Formula; Symmetry; measured; Method; Volume [Å³/atom]
AgCl; F-43m; AgCl (Fm-3m): volume 21.33 Å³/atom (diffraction); RPBE; 30.0
hexagonal K3Mo2O7Br; #194; -; PET-OMat-S (machine-learned potential); 19.9